Cs2Ba2AsSb (P4mm), at 2 GPa by DFT-r2SCAN => calculated band gap 1.32 eV
indium gold antimonide (InAuSb2) (Cmmm) by DFT-HSE06 => calculated band gap 0.00 eV
theta-Al2O3, -1% uniaxial strain along [010] by DFT-HSE06 => calculated band gap 6.62 eV; vs observed: unstrained Al2O3 (θ, C2/m): band gap 7.4 eV
TiPtSi (F-43m), +0.5% biaxial strain in the (001) plane by DFT-HSE06 => calculated band gap 1.58 eV
hafnium tantalum niobium carbide (HfTaNbC2) (Imm2), -1% biaxial strain in the (001) plane by DFT-HSE06 => calculated band gap 0.00 eV
ZrSiO4 (F-43m), on the lattice of TiSiO4 by DFT-PBEsol => calculated band gap 5.13 eV; vs observed: unstrained ZrSiO4 (I41/amd): band gap 7.1 eV (estimate from synchrotron-excited luminescence spectra)
Cu4SiGeS6 (Cm), on the lattice of Cu4SiGeSe6 by DFT-HSE06 => calculated band gap 0.29 eV
NaLi2I3Br6 (C2/m) by DFT-HSE06 => calculated band gap 2.09 eV
BeMg3TeS3 (R3m) by DFT-r2SCAN => calculated band gap 2.36 eV
Sc3Co2Zn intermetallic (P4/mmm) by DFT (LDA) => calculated band gap 0.00 eV
HgI (I4/mmm) by HSE06+D3(BJ) => calculated band gap 1.35 eV; vs observed: band gap 2.37 eV (at 300 K, by optical absorption, on a single crystal)
CsRb2Ir3S6 (Cm), +1% biaxial strain in the (001) plane by DD-RSH-CAM => calculated band gap 2.72 eV